hexagonal Ac1 H12 Ho3 O12 [P-6]
functional: r2SCAN meta-GGA
remark: 4f levels left out
calculated band-gap energy: 4.13 eV

hexagonal B16 Ca1 Mg7 [P6/mmm]
functional: r2SCAN meta-GGA
net spin moment: 0.00 Bohr magnetons per atom

orthorhombic Mn2 Ni2 Sn3 [Pnma]
functional: r2SCAN meta-GGA
formation energy per atom: -0.09 eV/atom

orthorhombic Mg2 O3 V1 [Immm]
functional: HSE06 hybrid DFT
calculated band-gap energy: 3.27 eV

monoclinic Eu1 O48 V16 Zn7 [C2/m]
functional: r2SCAN meta-GGA
shear modulus: 39 GPa
modulus of elasticity: 98 GPa

monoclinic Hf8 N2 O1 [C2/m]
functional: r2SCAN meta-GGA
calculated band-gap energy: 0.00 eV

triclinic Al17 Gd8 Lu4 N3 O45 Si3 [P1]
functional: HSE06 hybrid DFT
calculated smallest direct gap: 4.89 eV
calculated band gap with SOC: 4.88 eV

hexagonal Pd6 Ta1 Zr1 [P6_3/mmc]
functional: r2SCAN meta-GGA
bulk modulus: 206 GPa

MgNi2Si2 [I4/mmm], (103) surface, no spin
functional: r2SCAN meta-GGA
E_surf: 1.26 J m⁻²

orthorhombic Ge1 Sc1 Ta1 [Pnma]
functional: r2SCAN meta-GGA
formation energy per atom: -0.57 eV/atom

monoclinic Ga1 Mg3 O48 P16 V4 [P2]
functional: r2SCAN+U
cell volume per atom: 12.3 Å³ per atom

orthorhombic Ga1 O8 Ti2 V1 [Pmma]
functional: r2SCAN+rVV10
cell volume per atom: 10.2 Å³ per atom

FeNbO4 [Cc]
functional: HSE06 hybrid DFT
cell volume per atom: 11.1 Å³ per atom
observed: FeNbO4 (P2/c): volume 10.82 Å³/atom (diffraction)

orthorhombic Ba3 Bi3 Y1 [Cmce]
functional: r2SCAN+rVV10
net spin moment: 0.00 Bohr magnetons per atom

monoclinic As2 O7 Ti1 [P2_1/c]
functional: HSE06 hybrid DFT
calculated smallest direct gap: 4.79 eV

GaTe [R3m], (0001) surface
functional: r2SCAN+rVV10
E_surf: 0.12 J m⁻²